B20 nickel monosilicide, point defect Al_Ni, 12.5% Al doping
functional: DFT (PBE)
density of states within about 0.4 eV of the Fermi level: 0.449 states/eV per atom

In6P3Sb2As (Cm), (010) surface, 19.5 Å film
functional: DFT (PBEsol)
surface energy: 0.5 J/m²

SiGe (R-3m), neutral Ge vacancy, 52-atom cell
functional: DFT (PBE)
mean outward shift of the defect site's first shell of neighbours: -0.280 Å
largest shift of a host atom: 0.351 Å

Janus SnSSe (P3m1), sheet, 3 layers
functional: HSE06@PBE
remark: doubtful
electron affinity: 5.6 eV

bixbyite indium sesquioxide, neutral point defect V_In (site 2 of 2), 40-atom cell, In-rich growth conditions
functional: DFT (PBE)
formation energy: 8.6 eV

Ca3BN3 (P4/mmm), (110) surface, 5.1 Å film
functional: DFT (PBE)
calculated band gap: 0.9 eV

tetragonal PbBi (P4/mmm, No. 123)
functional: r2SCAN+SOC
volume: 32 Å³ per atom

GeSSe (P3m1), sheet, 3 layers
functional: r2SCAN+D3(BJ)
remark: doubtful
ionization energy: 5.6 eV

Cu3Au-type Cu3Pt, (111)-oriented surface, 4.3 Å thin film
functional: DFT (PBE)
surface energy: 1.4 J/m²

orthorhombic CaBi2 (Cmcm, No. 63), (001)-oriented surface, 6.8 Å thin film
functional: r2SCAN meta-GGA
surface energy: 0.7 J/m²

trigonal Cd2STe (P3m1, No. 156), (11-20)-oriented surface, 4.3 Å thin film
functional: DFT (PBEsol)
electron affinity: 3.5 eV

hexagonal ZrN (zirconium mononitride) (P63/mmc, No. 194), (10-10)-oriented surface, 5.5 Å thin film
functional: PET-OMat-S (machine-learned potential)
surface energy: 1.5 J/m²

zinc-blende SnC (F-43m), (110) surface, 7.2 Å film, hydrogen-capped
functional: WC
electron affinity: 2.4 eV

trigonal Zr3C2N (P-31m, No. 162), point defect S_C (site 1 of 3), substituted fraction x = 1/12
functional: vdW-DF-C09
remark: doubtful: it includes the strain energy of another functional's geometry
substitution energy: -1.3 eV

trigonal WMoS3Se (P3m1, No. 156), neutral point defect S_Mo, supercell of 24 atoms
functional: DFT-LDA
net spin moment of the cell: 0.006 μB
largest spin moment on one atom: 0.001 μB

InAlO3 (R32)
functional: vdW-DF-cx
formation energy: -2.4 eV per atom

ZnSe (zinc(II) selenide), (110)-oriented surface, 7.9 Å thin film
functional: DFT-LDA
mean distance to the nearest neighbour: 2.361 Å
distance between the film's outermost nuclei: 6.276 Å
shortest distance between two atoms: 2.350 Å

orthorhombic SnGeSi6O16 (Immm, No. 71)
functional: SevenNet-l3i5 (machine-learned potential)
formation energy: -2.3 eV per atom

monoclinic GaAl3O6 (Cm, No. 8), neutral point defect V_Al (site 3 of 3), 30-atom cell, μi = μi(pure element)
functional: SevenNet-0 (machine-learned potential)
formation energy: 12.3 eV

sinoite (disilicon dinitride oxide), point defect Al_Si, substituted fraction x = 1/12
functional: DFT-LDA
remark: doubtful
net spin moment of the cell: 0.000 μB
largest spin moment on one atom: 0.000 μB

rhombohedral ScIn3O6 (R3, No. 146)
functional: SevenNet-l3i5 (machine-learned potential)
shear modulus (Hill average): 61.15 GPa
Young's modulus (Hill average): 162.2 GPa
elastic constant C11: 259.4 GPa
elastic constant C12: 136.3 GPa
elastic constant C13: 105.7 GPa
elastic constant C33: 205.7 GPa

C (carbon), point defect N_C in a sheet, substituted fraction x = 1/32
functional: PET-OMat-S+D3(BJ) (machine-learned potential)
substitution energy: 0.2 eV

HfZrSe2Te2 (P2/m), sheet, 1 layer
functional: PBE+D3(BJ)
formation energy: -1.0 eV per atom

orthorhombic Mg2ZnO3 (Immm, No. 71), (001)-oriented surface, 9.1 Å thin film
functional: DFT (PBE)
calculated band gap: 1.4 eV

TaTiC2 (P4/mmm), neutral Ta-on-Ti antisite, 32-atom cell
functional: r2SCAN+rVV10
density of states within about 0.4 eV of the Fermi level: 0.285 states/eV per atom

tetragonal HfZr2TiO8 (P-42m, No. 111)
functional: DFT (PBEsol)
remark: doubtful: it includes the strain energy of another functional's geometry
energy of mixing from Zr3TiO8 and Hf3TiO8 in the P-43m structure: 0.204 meV/atom

ScInTa2O8 (Cm)
functional: r2SCAN meta-GGA
density: 7.017 g/cm³
mean distance to the nearest neighbour: 1.959 Å
lattice constant a: 15.80 Å
lattice constant b: 3.709 Å
lattice constant c: 5.247 Å
β of the conventional cell: 90.48 °

tetragonal TiC (titanium monocarbide) (I4/mmm, No. 139)
functional: DFT (PBEsol)
volume: 10 Å³ per atom
experimental value: TiC (Fm-3m): volume = 10.13 Å³/atom (diffraction)

A15 Cr3Ir
functional: rev-vdW-DF2
density of states within about 0.4 eV of the Fermi level: 1.404 states/eV per atom

rhombohedral TiInO3 (R3c, No. 161)
functional: RPBE+U
remark: doubtful: it includes the strain energy of another functional's geometry
energy of mixing from Ti2O3 and In2O3 in the R-3c structure: 56.51 meV/atom

trigonal WAlN2 (P3m1, No. 156), (11-20)-oriented surface, 4.5 Å thin film
functional: MACE-MPA-0 (machine-learned potential)
surface energy: 1.6 J/m²

rhombohedral BaPb3 (R-3m, No. 166), (0001)-oriented surface, 5.7 Å thin film
functional: DFT (PBE)
work function: 2.6 eV